Pb3Hf2S7 in I4/mmm by HSE06 -> volume 24.6 Å³ per atom
Y3NiAl3Ge2 in P-62m by PBEsol -> volume 18.8 Å³ per atom [measured: volume 19.31 Å³/atom (diffraction)]